hcp Tc [P63/mmc, No. 194]
functional: r2SCAN+rVV10
volume per atom: 14.1 Å^3/atom
measured: volume = 14.30 Å³/atom (diffraction)

MnP-type PdGe
functional: PET-MAD (a learned potential that was trained on r2SCAN), at its own relaxed structure and not DFT's
volume per atom: 16.2 Å^3/atom
measured: volume = 15.75 Å³/atom (diffraction)

cubic europium boride (EuB6) [Pm-3m, No. 221]
functional: DFT (r2SCAN)
volume per atom: 10.2 Å^3/atom
measured: volume = 10.51 Å³/atom (diffraction)

cubic LuIr2 intermetallic [Fd-3m, No. 227]
functional: RPBE
volume per atom: 18.0 Å^3/atom
measured: volume = 17.25 Å³/atom (diffraction)

Ti2SnC MAX phase
functional: HSE06+D3
volume per atom: 14.0 Å^3/atom

orthorhombic lutetium nickel silicide (LuNiSi3) [Cmmm, No. 65]
functional: DFT (r2SCAN)
volume per atom: 15.6 Å^3/atom

monoclinic MnSiO3 [P21/c, No. 14]
functional: optB88-vdW
volume per atom: 11.7 Å^3/atom
measured: volume = 11.39 Å³/atom (diffraction)

orthorhombic Cs4Ge(P2Se6)2 [Pca21, No. 29]
functional: r2SCAN+rVV10
volume per atom: 31.7 Å^3/atom
measured: volume = 32.01 Å³/atom (293 K, diffraction)

tetragonal Cr5Si3
functional: RPBE
volume per atom: 12.0 Å^3/atom
measured: volume = 12.18 Å³/atom (diffraction)

wolframite-type MgWO4
functional: rVV10
volume per atom: 11.3 Å^3/atom
measured: volume = 11.00 Å³/atom (diffraction)

rock salt LiBr [Fm-3m, No. 225]
functional: PET-MAD (a learned potential that was trained on r2SCAN), at its own relaxed structure and not DFT's
volume per atom: 20.4 Å^3/atom
measured: volume = 20.81 Å³/atom (diffraction)

α-CuGaO2
functional: HSE06+D3
volume per atom: 10.7 Å^3/atom
measured: volume = 11.32 Å³/atom (diffraction)